lutetium scandate [R3m], uniaxially strained by -1.5% along [0001]
functional: DFT-PBEsol
unit-cell parameter a: 3.490 Å
length of lattice vector c: 18.07 Å
density: 7.004 g/cc
average nearest-neighbor distance: 2.063 Å
shortest O–X distance (X in the first shell): 2.022 Å
maximum first-shell bond length around oxygen: 2.303 Å

alpha-silicon nitride [P31c]
functional: PBE0@PBE
calculated band gap E_g: 6.84 eV
experiment: optical gap 5.6 eV (powder, diffuse reflectance edge)

NaLiTe2 [P63/mmc]
functional: DFT (LDA)
mean density of states in a window of roughly ±0.2 eV centred on E_F: 0.123 states/eV per atom

Ba2GaTaO6 [P4/mmm]
functional: DFT-PBE
atomic volume: 13.7 Å³/atom

BaCaYPO6 [F-43m]
functional: DFT-PBE
formation energy from the elements: -2.74 eV/atom

Sr2TiSnO6 [P4mm], +2.25% (001) biaxial strain
functional: GW (G₀W₀@PBEsol)
calculated band gap E_g: 4.88 eV

CuZr [Cm]
functional: DFT (LDA)
remark: doubtful: it includes the strain energy of another functional's geometry
formation energy from the elements: -0.14 eV/atom

Al8As5Sb3 [Cm]
functional: vdW-DF-cx
m_e*: 0.11 mₑ

Co3NiGeSi3 [R3], +2.25% shear strain between [11-20] and [1-100]
functional: PET-OMat-S (machine-learned potential)
E(ε) − E(0): 1.732 meV per atom
shear stress: 2.169 GPa

LaGaSc2O6 [R3], -3.6% (10-10) biaxial strain
functional: r²SCAN0
calculated band gap E_g: 7.10 eV

SnSi2GeO8 [C2], uniaxially strained by +2.4% along [010]
functional: DFT-HSE06
calculated minimum direct band gap: 5.308 eV

Zr2S3Se, nanosheet
functional: DFT-r2SCAN
conduction band minimum below the vacuum level: 5.25 eV